rhombohedral Co₃Ni₂(112̄0) surface in R3̄m, 6.1 Å thick film by DFT (PBEsol) -> magnetic moment per atom 1.31 μ_B/atom
tetragonal HoRh₂B₂C(100) surface in I4/mmm, 3.7 Å thick film by DFT (r2SCAN) (remark: not the ground state) -> magnetic moment per atom 0.64 μ_B/atom
cubic Fe₁₂Si₃Ge in Pm3̄m by MS2 (remark: doubtful: the cells may be in different spin or electronic states, so their differences needn't come from the stated change) -> magnetic moment per atom 1.00 μ_B/atom
hexagonal CmCl₃ in P6₃/m by optPBE-vdW -> magnetic moment per atom 1.75 μ_B/atom
tetragonal LaFeSn₃(100) surface in I4mm, 9.3 Å thick film by DFT (PBEsol) -> magnetic moment per atom 0.26 μ_B/atom
trigonal CoAs₂O₆ in P3̄1m by PBEsol+SOC (remark: not the ground state) -> magnetic moment per atom 0.33 μ_B/atom
rhombohedral MnCo₄Te₆ in R3̄ by hybrid DFT (HSE06) (remark: not the ground state) -> magnetic moment per atom 0.70 μ_B/atom
tetragonal USbTe(100) surface in P4/nmm, 8.5 Å thick film by DFT (PBEsol) -> magnetic moment per atom 0.82 μ_B/atom
orthorhombic Zr₃Co₃ZnHg₂ in Amm2 by DFT (r2SCAN) -> magnetic moment per atom 0.27 μ_B/atom
tetragonal Mn₂FePdNi₂ in P4mm by DFT (PBEsol) -> magnetic moment per atom 1.96 μ_B/atom
monoclinic CrRh₂Pt₃ in Cm by DFT (PBEsol) -> magnetic moment per atom 0.09 μ_B/atom
tetragonal HfFe₄Ge₂(100) surface in P4₂/mnm, 3.5 Å thick film by r²SCAN+rVV10 -> magnetic moment per atom 1.38 μ_B/atom
Cs₂LiFeCl₆, (110)-cut slab, about 14 Å thick, with bromine in place of the outermost chlorine by DFT (r2SCAN) -> magnetic moment per atom 0.50 μ_B/atom
orthorhombic Fe₃PtNi₂ in Cmmm by DFT (LDA) -> magnetic moment per atom 1.59 μ_B/atom
tetragonal FeRhNi₂ in I4/mmm by HSE12s -> magnetic moment per atom 1.55 μ_B/atom
orthorhombic Fe₆Co₂Pt in Immm by hybrid DFT (HSE06) -> magnetic moment per atom 2.50 μ_B/atom
tetragonal U₂Ni₂Sn(100) surface in P4/mbm, 6.7 Å thick film by PBEsol+SOC -> magnetic moment per atom 0.33 μ_B/atom
orthorhombic CoAu₃Ni₃ in Imm2 by HISS -> magnetic moment per atom 0.73 μ_B/atom
CrPS3Te in C2/m, sheet, 1 layer by hybrid DFT (HSE06) -> magnetic moment per atom 0.50 μ_B/atom
orthorhombic MnCu₅Ge₂ in Amm2 by DFT (PBEsol) (remark: not the ground state) -> magnetic moment per atom 0.40 μ_B/atom
cubic VMnCoSi(110) surface in F4̄3m, 4.0 Å thick film by vdW-DF (remark: doubtful) -> magnetic moment per atom 0.19 μ_B/atom
cubic Fe₃Sn in Pm3̄m by PBEsol+SOC -> magnetic moment per atom 1.64 μ_B/atom [experiment: Fe3Sn (P63/mmc): net moment = 1.7 μB/atom (at 2 K, by SQUID magnetometry, on a single crystal)]
monoclinic Fe₅Pd₇(100) surface in C2/m, 6.6 Å thick film by DFT (PBEsol) -> magnetic moment per atom 1.44 μ_B/atom
tetragonal V₄MoPt₅(101) surface in P4/mmm, 10.6 Å thick film by DFT (r2SCAN) (remark: doubtful: the cell isn't fully relaxed) -> magnetic moment per atom 0.36 μ_B/atom
NiAgCu3 in R3m, (11-20) surface, 7.8 Å film by DFT (PBEsol) -> magnetic moment per atom 0.07 μ_B/atom
Na2TaVSe4 in P-6m2, (11-20) surface, 8.6 Å film by HISS -> magnetic moment per atom 0.25 μ_B/atom
Fe4Co in Fmmm, (001) surface, 9.9 Å film by r²SCAN+rVV10 -> magnetic moment per atom 2.59 μ_B/atom
tetragonal VCo₃Ni₄ in I4/mmm by DFT (PBEsol) -> magnetic moment per atom 0.60 μ_B/atom
RuIr₈, (110)-cut slab, slab thickness ca. 12 Å, Miller indices {100} in the underlying cubic lattice, Co substitution at the outermost Ir positions by HISS -> magnetic moment per atom 1.06 μ_B/atom
hexagonal Co₃Ni₃Cu(0001) surface in P6₃/m, 10.0 Å thick film by r²SCAN+rVV10 -> magnetic moment per atom 1.13 μ_B/atom
Ba3IrO6, (010) film, about 12 Å thick (on the ordered crystal's own axes), with S for the outermost O by hybrid DFT (HSE06) -> magnetic moment per atom 0.20 μ_B/atom
YNiO3 in Pnma, (001) surface, 7.7 Å film by DFT (PBEsol) -> magnetic moment per atom 0.20 μ_B/atom